{"formula": "FeAl2O4", "sg": "Fd-3m", "xc": "RPBE", "lattice constant a [Å]": 8.280, "observed": "a = 8.17 Å"}
{"formula": "NaB3O5", "sg": "P21/c", "xc": "rVV10", "lattice constant a [Å]": 8.889, "lattice constant b [Å]": 11.160, "lattice constant c [Å]": 12.146, "cell angle β [degrees]": 89.94}
{"formula": "carlinite (Tl2S)", "xc": "r2SCAN0", "lattice constant a [Å]": 12.258, "lattice constant c [Å]": 19.295, "observed": "a = 12.12, c = 18.175 Å (carlinite)"}
{"formula": "A15 Ti3Ir", "sg": "Pm-3n", "xc": "r2SCAN0", "lattice constant a [Å]": 4.983, "observed": "a = 5.002 Å (diffraction)"}
{"formula": "alpha-SeO2", "xc": "DFT-HSE06", "lattice constant a [Å]": 8.605, "lattice constant c [Å]": 5.081, "observed": "a = 8.37, c = 5.061 Å (C47 type)"}
{"formula": "CeS", "sg": "Fm-3m", "xc": "BEEF-vdW", "lattice constant a [Å]": 5.817, "observed": "a = 5.78 Å (NaCl type)"}
{"formula": "CsDyZnTe3", "sg": "Cmcm", "xc": "vdW-DF2", "lattice constant a [Å]": 4.578, "lattice constant b [Å]": 17.235, "lattice constant c [Å]": 12.055, "observed": "a = 4.384, b = 16.709, c = 11.619 Å (153 K, diffraction, on the paper's own axes)"}
{"formula": "santarosaite (CuB2O4)", "xc": "DFT-PBEsol", "lattice constant a [Å]": 11.483, "lattice constant c [Å]": 5.621, "observed": "a = 11.506, c = 5.644 Å (tetragonal)"}
{"formula": "orthorhombic Ru2Si3", "xc": "vdW-DF3-opt2", "lattice constant a [Å]": 11.099, "lattice constant b [Å]": 8.980, "lattice constant c [Å]": 5.554, "observed": "a = 10.991, b = 8.905, c = 5.495 Å (diffraction, on the paper's own axes)"}
{"formula": "RbAg2SbS4", "sg": "P3221", "xc": "AM05", "lattice constant a [Å]": 6.635, "lattice constant c [Å]": 16.653, "observed": "a = 6.63, c = 16.7 Å (diffraction)"}
{"formula": "KCu3S2", "sg": "C2/m", "xc": "PBE+D3", "lattice constant a [Å]": 14.380, "lattice constant b [Å]": 3.831, "lattice constant c [Å]": 8.109, "cell angle β [degrees]": 113.15, "observed": "a = 14.773, b = 3.946, c = 8.182 Å (single crystal, X-ray diffraction, on the paper's own axes)"}
{"formula": "FeB-type HfSi", "xc": "AM05", "lattice constant a [Å]": 6.816, "lattice constant b [Å]": 3.755, "lattice constant c [Å]": 5.200, "observed": "a = 6.889, b = 3.772, c = 5.223 Å (diffraction, on the paper's own axes)"}
{"formula": "OsO4", "sg": "C2/c", "xc": "BLYP", "remark": "it relaxed far from the starting structure", "lattice constant a [Å]": 12.858, "lattice constant b [Å]": 8.333, "lattice constant c [Å]": 15.925, "cell angle β [degrees]": 122.05}
{"formula": "MnSn2", "sg": "I4/mcm", "xc": "vdW-DF-cx", "lattice constant a [Å]": 6.529, "lattice constant c [Å]": 5.336, "observed": "a = 6.66, c = 5.44 Å (CuAl2 type, X-ray diffraction)"}
{"formula": "Lu5In3", "sg": "P63/mcm", "xc": "r2SCANh", "lattice constant a [Å]": 8.820, "lattice constant c [Å]": 6.400}
{"formula": "forsterite (Mg2SiO4)", "sg": "Pnma", "xc": "B3LYP", "lattice constant a [Å]": 10.273, "lattice constant b [Å]": 6.010, "lattice constant c [Å]": 4.774, "observed": "a = 10.194 Å (single crystal, 296 K, back-reflection Weissenberg X-ray, on the paper's own axes)"}
{"formula": "WAl4", "sg": "Cm", "xc": "PBE0", "lattice constant a [Å]": 5.242, "lattice constant b [Å]": 17.734, "lattice constant c [Å]": 5.212, "cell angle β [degrees]": 99.86}
{"formula": "Bi4O3(BO3)2", "sg": "P21/c", "xc": "B3LYP", "lattice constant a [Å]": 11.315, "lattice constant b [Å]": 6.785, "lattice constant c [Å]": 11.260, "cell angle β [degrees]": 90.08}
{"formula": "Zr2Ag", "sg": "I4/mmm", "xc": "HSE06+D3", "lattice constant a [Å]": 3.203, "lattice constant c [Å]": 11.823, "observed": "a = 3.253 Å (C11b)"}
{"formula": "bixbyite In2O3", "sg": "Ia-3", "xc": "PBE+D3", "lattice constant a [Å]": 10.228, "observed": "a = 10.121 Å (cubic bixbyite, single crystal, melt-grown)"}
{"formula": "cubic Tl2O3", "xc": "B3LYP", "lattice constant a [Å]": 10.685, "observed": "a = 10.543 Å (avicennite, diffraction)"}
{"formula": "Zr2InC MAX phase", "xc": "optB86b-vdW", "lattice constant a [Å]": 3.348, "lattice constant c [Å]": 14.990, "observed": "a = 3.34, c = 14.91 Å (MAX phase)"}
{"formula": "Tl2Te", "sg": "C2/c", "xc": "AM05", "lattice constant a [Å]": 15.825, "lattice constant b [Å]": 8.964, "lattice constant c [Å]": 31.383, "cell angle β [degrees]": 99.22}
{"formula": "chalcopyrite ZnSiAs2", "sg": "I-42d", "xc": "B3LYP", "lattice constant a [Å]": 5.704, "lattice constant c [Å]": 11.097, "observed": "a = 5.61, c = 10.88 Å (chalcopyrite, 298 K)"}